Computed values

* rhombohedral Hf4ZrC4P (R3m, rhombohedral): MACE-MPA-0 (machine-learned potential) enthalpy of formation -1.05 eV/atom
* monoclinic yttrium orthoniobate (YNbO4) (P21, monoclinic), +0.75% strain applied along the [001] axis: DFT-PBEsol lattice parameter along the a axis 5.157 Å, unit cell dimension b 5.170 Å, lattice parameter c 5.376 Å, calculated density 5.753 g/cm³, average nearest-neighbor distance 2.014 Å, shortest Nb nearest-neighbour distance 1.914 Å [expt.: unstrained YNbO4 (C2/c): density 5.52 g/cm³]
* cubic LiZn (Fd-3m, cubic): DFT-PBE computed electronic band gap 0.00 eV
* cubic Ti4Ir7Ge6 (Im-3m, cubic): PET-OMat-S (machine-learned potential) incompressibility 195 GPa
* orthorhombic AlB5As6 (Amm2, orthorhombic): GFN1-xTB (tight binding) min. optical phonon freq. at Γ (imag. as negative) -264.4 cm-1
* Hg3Ag3P2 (Pmmm): SevenNet-0 (machine-learned potential) enthalpy of formation 0.24 eV/atom
* tetragonal NaMgAs (P4/nmm, tetragonal), (001)-plane biaxial strain: -2.4%: SevenNet-0+D3(BJ) (machine-learned potential) average volume per atom 21.2 A^3/atom [expt.: unstrained NaMgAs (P4/nmm): volume 23.26 Å³/atom (diffraction)]
* tetragonal BiOCl (P4/nmm): DFT-PBEsol calculated density 7.815 g/cm³, average nearest-neighbor distance 2.558 Å, lattice parameter along the a axis 3.880 Å, lattice parameter c 7.352 Å, mean Bi-site bond distance (CN = 4) 2.315 Å [expt.: density 7.72 g/cm³ (288 K), a = 3.883, c = 7.347 Å (tetragonal)]
* LaAlTa2S8 (Cm): PET-OMat-S (machine-learned potential) min. optical phonon freq. at Γ (imag. as negative) -26.54 cm-1
* orthorhombic WNbO4 (Cmmm, orthorhombic), -1.5% axial strain along [010] at fixed cross-section: DFT-PBEsol near-Fermi-level density of states (DOS, window half-width ≈ 0.2 eV) 0.470 states/eV per atom, strain energy per atom 5.213 meV atom⁻¹, uniaxial stress σ (positive in tension) -9.677 GPa
* tetragonal GeZrSi2O8 (I-4m2, tetragonal): DFT-PBEsol average volume per atom 10.2 A^3/atom
* nickel (Ni): DFT-PBE incompressibility 199 GPa [expt.: bulk modulus 176 GPa (polycrystal, annealed, commercial purity)]
* hexagonal Sc2GaAlO6 (P-6m2, hexagonal): DFT-PBEsol incompressibility 201 GPa
* MgAs2TiS6 (R3): DFT-r2SCAN (remark: doubtful: it includes the strain energy of another functional's geometry) enthalpy of formation -0.79 eV/atom
* rhombohedral La2CH (R-3m, rhombohedral): SevenNet-l3i5 (machine-learned potential) shear modulus (VRH average) 26.10 GPa, aggregate Young's modulus Y (VRH) 67.40 GPa, elastic modulus C11 100.5 GPa, elastic modulus C12 37.31 GPa, elastic modulus C13 34.36 GPa, elastic modulus C33 76.29 GPa
* anatase TiO2 (I41/amd), +1% biaxial strain in the (001) plane: PBEsol+D3(BJ) average volume per atom 11.2 A^3/atom [expt.: unstrained TiO2 (I41/amd): volume 11.35 Å³/atom (298 K, diffraction)]
* orthorhombic Pb2ZrSnO6 (Pmm2, orthorhombic): DFT-PBEsol average volume per atom 14.0 A^3/atom
* AlN (Fm-3m): DFT (LDA) average volume per atom 8.1 A^3/atom [expt.: AlN (P63mc): volume 10.43 Å³/atom (diffraction)]
* VCoSi (F-43m): DFT-PBEsol lattice parameter along the a axis 5.362 Å, calculated density 5.945 g/cm³, average nearest-neighbor distance 2.322 Å, shortest Si nearest-neighbour distance 2.322 Å, largest Si–ligand distance in the first coordination shell 2.322 Å
* cubic rubidium hexafluorostannate(IV) (Rb2SnF6) (Fm-3m, cubic): r2SCAN0 computed lowest direct bandgap 9.226 eV
* monoclinic TaNb5N6 (C2/m, monoclinic), (001)-plane biaxial strain: -2%: DFT-PBEsol near-Fermi-level density of states (DOS, window half-width ≈ 0.4 eV) 0.376 states/eV per atom, average in-plane stress (σ_xx + σ_yy)/2 (tensile > 0) -15.13 GPa
* FeCo2Ni (Cmmm), -0.5% biaxial strain in the (001) plane: DFT-PBE near-Fermi-level density of states (DOS, window half-width ≈ 0.2 eV) 0.952 states/eV per atom, mean Fermi speed 2.846 10⁵ m/s, spin polarization ratio near the Fermi energy -68.21 %, highest spin moment of any atom 2.556 μB, strain energy per atom 0.817 meV atom⁻¹, average in-plane stress (σ_xx + σ_yy)/2 (tensile > 0) -1.837 GPa
* WC-type tantalum monocarbide (P-6m2, hexagonal): PET-OMat-S (machine-learned potential) incompressibility 274 GPa [expt.: TaC (Fm-3m): bulk modulus 330 GPa (298 K, isothermal)]
* HfZrSiGeTe8, two-dimensional crystal: optB88-vdW electron effective mass m* 0.44 m_0
* orthorhombic Ba2SrTi3O9 (Cmmm, orthorhombic), -1.2% strain applied along the [010] axis: MACE-MPA-0+D3(BJ) (machine-learned potential) average volume per atom 12.5 A^3/atom
* GeSiC2 (R3m): SevenNet-l3i5 (machine-learned potential) elastic modulus C44 105.0 GPa
* tetragonal Ba2TiTaO6 (P4/mmm, tetragonal): DFT-PBEsol lattice parameter along the a axis 4.039 Å, lattice parameter c 8.088 Å, calculated density 7.544 g/cm³, average nearest-neighbor distance 2.168 Å
* inverse perovskite Sc3InN: DFT-PBE enthalpy of formation -1.16 eV/atom
* trigonal W3Mo5N8 (P-3m1, trigonal), under 3 GPa pressure: DFT-r2SCAN near-Fermi-level density of states (DOS, window half-width ≈ 0.4 eV) 0.351 states/eV per atom
* rhombohedral silver bismuth diselenide (R-3m, rhombohedral), (10-10)-plane biaxial strain: +1.6%: DFT-PBE strain energy per atom 2.752 meV atom⁻¹, average in-plane stress (σ_xx + σ_yy)/2 (tensile > 0) 1.179 GPa
* hexagonal Co2AlCu (P-6m2, hexagonal): MACE-MPA-0 (machine-learned potential) (remark: without LO-TO splitting) highest-frequency Γ mode without LO–TO splitting 310 cm-1
* triclinic TiSi2GeO8 (P-1, triclinic), under 12 GPa pressure: DFT-r2SCAN average volume per atom 8.5 A^3/atom